Calculated properties

Task: estimate the r2SCAN+U result for Mn5Si3O12 (#88).
Answer: volume 10.4 Å³ per atom
In the lab, Mn5Si3O12 (Ia-3d) shows a volume of 10.40 Å³/atom (diffraction).

Task: estimate the DFT-r2SCAN result for Ba3Sn2O7 (#139).
Answer: volume 15.5 Å³ per atom